First-principles data

| formula | symmetry | case | functional | volume [Å³ per atom] | measured |
|---|---|---|---|---|---|
| cubic ordered Cs0.5Li0.5Sn | Fd-3m | - | r²SCAN | 38.5 | - |
| rhombohedral Mo2VCrO6 | R-3 | - | r2SCAN+U | 10.9 | - |
| Lu7Cr5O18 | P21/c | - | r2SCAN+U | 11.1 | - |
| A15 Cr3Si | - | - | GGA-PBE | 11.5 | volume = 11.81 Å³/atom (diffraction) |
| monoclinic Ti2Ge3B2O13 | C2 | - | GGA-PBE | 30.7 | - |
| rhombohedral GdNa3Br6 | R-3 | - | r²SCAN | 31.7 | - |
| tetragonal YAgTe2 | P-421m | - | r²SCAN | 29.9 | - |
| tetragonal CuLi2PO4 | I-42m | - | r2SCANh | 9.9 | - |
| rhombohedral Zn2IrRu | R-3m | - | r²SCAN | 13.8 | - |
| cubic ZnYbRb2F6 | Fm-3m | - | r²SCAN | 16.1 | - |
| CaCo2SbO6 | R3 | - | r²SCAN | 11.2 | - |
| monoclinic Ti3FeNaO8 | Cm | - | r2SCAN+U | 11.2 | - |
| tetragonal Os7W5V8 | P4/mmm | - | r²SCAN | 14.1 | - |
| tetragonal Sn2Cs7I8Br3 | P4/mmm | - | r2SCAN+rVV10 | 43.2 | - |
| triclinic ordered BaPTe0.5S2.5 | P-1 | - | r2SCAN+rVV10 | 27.3 | - |
| KMn4NCl6 | Pma2 | - | HSE | 25.1 | - |
| NiMnTeO6 | P312 | - | r2SCAN+U | 10.1 | - |
| triclinic Mn3O10S2 | P-1 | - | r²SCAN | 11.9 | - |
| rhombohedral ordered Ba0.5Ca0.5CO3 | R3m | - | r2SCAN+rVV10 | 13.0 | Ba0.5Ca0.5CO3 (P21): volume = 13.45 Å³/atom (diffraction) |
| trigonal ScYSeS | P3m1 | - | GGA-PBE | 21.2 | - |
| tetragonal Fe2Sr2OS2F2 | I4/mmm | - | r²SCAN | 16.2 | volume = 16.32 Å³/atom (293 K, diffraction) |
| monoclinic V2TaSi | Cm | - | r²SCAN | 14.2 | - |
| cubic VCs3Se4 | I-43m | - | GGA-PBE | 41.3 | - |
| PbScO(BO3) | Pnma | no spin | r²SCAN | 13.6 | - |
| rhombohedral VCrFe2O6 | R-3 | - | r²SCAN | 9.9 | - |
| rhombohedral Ir3FeY2 | R-3m | - | r²SCAN | 17.5 | - |
| tetragonal Cd3LiKS4 | I-4m2 | - | HSEsol | 24.1 | - |
| monoclinic FeRbCl3 | C2/c | - | r2SCAN+U+rVV10 | 25.2 | - |
| dolomite-type BaTiB2O6 | R-3 | - | HSE | 12.1 | volume = 11.92 Å³/atom (diffraction) |
| rhombohedral ordered Cs0.5Na0.5Cl | R-3m | - | r2SCAN+rVV10 | 30.1 | - |
| tetragonal FeBaKH7 | P-421m | without spin polarization | r²SCAN | 13.5 | - |
| HgCl | P21/c | - | r2SCAN+rVV10 | 26.2 | HgCl (I4/mmm): volume = 27.35 Å³/atom (diffraction) |